| compound | space group | system | theory | remark | calculated bandgap [eV] | lab value |
|---|---|---|---|---|---|---|
| Fe₄CoNi₃ | P4mm | -1.2% (100) biaxial strain | GGA-PBEsol | - | 0.00 | - |
| cubic diamond (C) | - | strained +5.4% in shear between [110] and [001] | SCC-DFTB (tight binding) | - | 6.01 | unstrained C (diamond, Fd-3m): band gap 5.45 eV (298 K) |
| γ-P₃N₅ | - | -1.2% (001) biaxial strain | HSE06@PBE | - | 4.14 | P3N5 (amorphous): optical gap 5.1 eV (film, approximate value) |
| BaSrMg4Bi4 | P-3m1 | +1.2% uniaxial strain along [1-100] | HSE06@PBE | - | 0.95 | - |
| WVS₄ | P6̄m2 | -1% (0001) biaxial strain | PBE+D3(BJ) | - | 0.00 | - |
| La₂TaSbO₈ | Cm | -1% (010) biaxial strain | r²SCAN | - | 3.87 | - |
| GeSnS₃Se | P3m1 | -4.5% (0001) biaxial strain | HSE | doubtful: the step to a band edge, which was taken from another method's bands, may not hold here | 0.00 | - |
| ordered Zr₀.₅Ti₀.₅O₂ | P4̄m2 | at a pressure of 10 GPa | r²SCAN | - | 2.86 | Zr0.5Ti0.5O2 (alloy, Pbcn) at ambient pressure: band gap 3.65 eV (diffuse reflectance at room temperature) |